Computed values

1. NiTe2 (nickel telluride) (space group Pnnm), (100) surface, no spin: r2SCAN+rVV10 surface energy σ 0.31 J/m²
2. CoRhBi intermetallic (space group Cmcm), no spin: r2SCAN+rVV10 calculated E_g 0.00 eV
3. HgTeS3 (space group P21): DFT (r2SCAN) net spin moment 0.00 Bohr magnetons per atom
4. Cu3MoO6 (space group P-1): DFT (r2SCAN) calculated E_g 0.93 eV
5. In2Sn3Si2 (indium tin silicide) (space group P1): DFT (r2SCAN) E_form 0.06 eV/atom
6. TmFePd6 intermetallic (space group P4/mmm), (113) surface: DFT (r2SCAN) work function φ 4.38 eV
7. Ti4Mn4Al (space group R-3): DFT (r2SCAN) (remark: the magnetic order is undecided) maximum atomic magnetic moment μ_max 2.86 μB, net magnetization 0.51 T, modulus of the electron spin polarization P(E_F) 30 %, magnetic energy difference ΔE = E_other − E_FM (lowest-energy other order) 57 meV per magnetic atom
8. Rb6BaI8 (rubidium barium iodide) (space group Fm-3m): DFT (r2SCAN) density 3.40 g/cm³, formation energy with respect to competing phases 13 meV atom⁻¹, cohesive energy (E_coh) 2.90 eV/atom
9. Be6Al2O9 (beryllium aluminum oxide) (space group P-31m), (2-1-12) surface: DFT (r2SCAN) surface energy σ 1.76 J/m²
10. IrV2O6 (iridium vanadium oxide) (space group P4_2/mnm): r2SCAN+U mean atomic volume 10.2 Å^3/atom
11. VWCu2 intermetallic (space group P2_1/m): DFT (r2SCAN) density 11.47 g/cm³, formation energy with respect to competing phases 29 meV atom⁻¹, cohesive energy (E_coh) 5.12 eV/atom, density of states at the Fermi energy 0.53 per eV per atom
12. Mn2WO7 (space group C2/c): r2SCAN+U+rVV10 mean atomic volume 10.2 Å^3/atom
13. VCu2Zn intermetallic (space group Pmma): DFT (r2SCAN) maximum atomic magnetic moment μ_max 0.54 μB, net magnetization 0.00 T, modulus of the electron spin polarization P(E_F) 0.00 %
14. 2H-Te2W: r2SCAN+rVV10 density 9.46 g/cm³, formation energy with respect to competing phases 30 meV atom⁻¹, cohesive energy (E_coh) 4.55 eV/atom; vs expt.: Te2W (orthorhombic, Pmn21): density 9.43 g/cm³ (298 K)
15. BaAu2NbS4 (barium gold niobium sulfide) (space group I222): DFT (r2SCAN) E_form -1.01 eV/atom
16. CaMn3Pd2 intermetallic (space group P6/mmm): DFT (r2SCAN) mean atomic volume 18.5 Å^3/atom
17. HfTa2W4 intermetallic (space group R-3m): DFT (r2SCAN) mean atomic volume 17.8 Å^3/atom
18. La2N3NbO3Ti (space group R3), (11-20) surface: DFT (r2SCAN) surface energy σ 1.45 J/m²
19. BaHg3O12Ru2Sc2 (space group Pn-3): r2SCAN+rVV10 density 8.29 g/cm³, formation energy with respect to competing phases 28 meV atom⁻¹, cohesive energy (E_coh) 4.88 eV/atom
20. VCo4Be20Al5 intermetallic (space group I-4): DFT (r2SCAN) bulk elastic modulus 153 GPa
21. YSn4Ta3O13 (yttrium tin tantalum oxide) (space group P1): DFT (r2SCAN) net spin moment 0.00 Bohr magnetons per atom
22. LaYMgO4 (lanthanum yttrium magnesium oxide) (space group Pnma): DFT (r2SCAN) density 5.74 g/cm³, formation energy with respect to competing phases 158 meV atom⁻¹, cohesive energy (E_coh) 6.41 eV/atom
23. HfZrSn2O6 (space group P21/c): r2SCAN+rVV10 density 7.25 g/cm³, formation energy with respect to competing phases 32 meV atom⁻¹, cohesive energy (E_coh) 6.52 eV/atom
24. tephroite (Mn2O4Si): r2SCAN+U net spin moment 0.00 Bohr magnetons per atom
25. CsSb (cesium antimonide) (space group P2_1/c): r2SCAN+rVV10 mean atomic volume 45.9 Å^3/atom; vs expt.: CsSb (P212121): volume 46.16 Å³/atom (diffraction)
26. Ba2Zn2Be2Mn2As2Te5 (space group I-4m2): hybrid DFT (HSE06) calculated E_g 1.29 eV
27. AlVO3 (aluminum vanadium oxide) (space group R32): hybrid DFT (HSE06) maximum atomic magnetic moment μ_max 1.50 μB, net magnetization 0.00 T, magnetic energy difference ΔE = E_other − E_FM (lowest-energy other order) -4 meV per magnetic atom
28. SSe2Zr (space group Pnma): r2SCAN+rVV10 density 5.13 g/cm³, formation energy with respect to competing phases -14 meV atom⁻¹, cohesive energy (E_coh) 4.95 eV/atom
29. In5C3 (indium carbide) (space group P2_1/c): DFT (r2SCAN) net spin moment 0.00 Bohr magnetons per atom
30. Mg3MoN4 (magnesium molybdenum nitride) (space group C2): DFT (r2SCAN) mean atomic volume 10.3 Å^3/atom
31. AlNO4 (space group P2/c): r2SCAN+rVV10 E_form -1.48 eV/atom
32. YAl3N4 (yttrium aluminum nitride) (space group Pmc2_1): DFT (r2SCAN) E_form -1.67 eV/atom